tetragonal Cs2AgCuBr6 (I4/mmm, no. 139) by HSEsol => volume per atom 31.1 Å^3/atom
orthorhombic Cs2NiP2 (Cmcm, no. 63) by r2SCAN => enthalpy of formation -0.59 eV atom⁻¹
orthorhombic Re5MnB2 (Amm2, no. 38) by r2SCAN => net magnetization 0.00 μB per atom
rhombohedral Mn3Co4 (R-3, no. 148) by r2SCAN => net magnetization 2.16 μB per atom
monoclinic NaNbF6 (C2/m, no. 12) by r2SCAN+U => volume per atom 17.5 Å^3/atom
monoclinic CrBr2 (C2/m, no. 12) by r2SCAN+U+rVV10 => enthalpy of formation -0.96 eV atom⁻¹ [measured: formation enthalpy = -72.2 kcal/mol, or -1.04 eV/atom (monoclinic, 298 K)]
LiCrMoCl7 (C2) by r2SCAN => calculated energy gap 1.40 eV
cubic ZrCoNiGa (F-43m, no. 216) by r2SCAN => largest site-resolved magnetic moment 1.49 Bohr magnetons, magnetic polarization J 0.41 T, spin polarization ratio at the Fermi energy (absolute value) 86 %, energetic preference for ferromagnetism over the lowest-lying alternative ordering 25.6 meV per magnetic atom
tetragonal CsRbPa2S6 (P4/mmm, no. 123) by HSE06 => calculated minimum direct band gap 2.11 eV
hexagonal NaInTeSe (P6_3/mmc, no. 194) by r2SCAN => volume per atom 27.4 Å^3/atom
cubic Li7Ir (Fm-3m, no. 225) by r2SCAN => density ρ 3.36 g/cm³, formation energy with respect to competing phases 115 meV/atom, E_coh 2.25 eV atom⁻¹, D(E_F) 0.36 per eV per atom
tetragonal CaIrAl4Si2 (P4/mmm, no. 123) by r2SCAN => K_0 102 GPa
Cr2IrB2 (Cmmm), no spin by r2SCAN => volume per atom 9.5 Å^3/atom
monoclinic RbGeCl3 (P2_1/m, no. 11) by r2SCAN+rVV10 => density ρ 2.97 g/cm³, formation energy with respect to competing phases -28 meV/atom, E_coh 3.33 eV atom⁻¹
triclinic NaMnVO4 (P-1, no. 2) by r2SCAN+U => density ρ 3.52 g/cm³, formation energy with respect to competing phases 33 meV/atom
trigonal Cd4Zn (P-3m1, no. 164) by r2SCAN => net magnetization 0.00 μB per atom
cubic VTc2Si (Fm-3m, no. 225) by r2SCAN => density ρ 8.67 g/cm³, formation energy with respect to competing phases -54 meV/atom, E_coh 6.06 eV atom⁻¹, D(E_F) 0.47 per eV per atom
half-Heusler HfPdSn by r2SCAN => volume per atom 21.1 Å^3/atom [measured: volume = 20.83 Å³/atom (diffraction)]
triclinic SrPb2(PF6)F5 (P1, no. 1), gap: HSE06, wavelength: 589, thickness: 500 by r2SCAN+rVV10 with independent particles and HSE06's gap, where absorption reaches 1 per μm (remark: by direct transitions alone, 0.34 eV above the indirect gap) => photon energy at which the absorption coefficient reaches 1 μm⁻¹ 6.55 eV
hexagonal Rh5Sn3 (P6_3/mcm, no. 193) by PBE => enthalpy of formation -0.26 eV atom⁻¹
cubic RbCo2F6 (F-43m, no. 216) by r2SCAN+U => volume per atom 14.0 Å^3/atom
monoclinic YSi3N5 (P2_1, no. 4) by PBE => enthalpy of formation -1.05 eV atom⁻¹
4H-SnS2 by HSE06+D3 => calculated energy gap 2.00 eV [measured: band gap = 2.22 eV (4-layer polytype, optical absorption)]
BaCrHO2 (P4/mmm) by r2SCAN => net magnetization 0.00 μB per atom